Compound & Symmetry & Case & measured & Functional & Result \\
\hline
monoclinic BaCuBiS$_3$ & P2$_1$/m & +1.5% uniaxial strain along [010], other dimensions held & - & r2SCAN meta-GGA & ΔE vs. the undeformed cell 1.645 meV atom⁻¹; uniaxial tensile stress (negative in compression) 1.509 GPa \\
cubic MgO$_2$ & Pa$\bar{3}$ & - & MgO2 (Pa-3): optical gap = 4.41 eV (nanostructure, UV-Vis absorption) & TM & calculated E$_{gap}$ 4.1 eV \\
cubic AgAl$_7$ & Fm$\bar{3}$m & - & - & EAM (force field) & bulk modulus K 88 GPa \\
Heusler NbCo$_2$Al & - & -1.5% uniaxial strain along [001], other dimensions held & unstrained NbCo2Al (Fm-3m): ordered moment = 0.67 μB (for Co) & vdW-DF2 & mean density of states in a window of roughly ±0.2 eV centred on E$_F$ 0.300 states/eV per atom; average Fermi velocity 3.453 10⁵ m/s; spin polarisation in the vicinity of the Fermi level 84.34 %; largest local magnetic moment (spin contribution) 1.011 μB; ΔE vs. the undeformed cell 2.677 meV atom⁻¹; uniaxial tensile stress (negative in compression) -3.960 GPa \\
orthorhombic YAuSnS$_3$ & Cmcm & +0.75% biaxial strain in the (001) plane & - & DFT (PBEsol) & volume 24 A^3/atom \\
rhombohedral KTlCl$_2$ & R$\bar{3}$m & - & - & N12 & formation energy -1.4 eV per atom \\
monoclinic Au$_6$In$_5$ & C2/m & - & - & DFT (PBEsol) & mean density of states in a window of roughly ±0.4 eV centred on E$_F$ 0.330 states/eV per atom \\
tetragonal Sr$_2$PdLi & P4/mmm & - & - & AM05 & mean density of states in a window of roughly ±0.2 eV centred on E$_F$ 0.712 states/eV per atom; average Fermi velocity 4.563 10⁵ m/s \\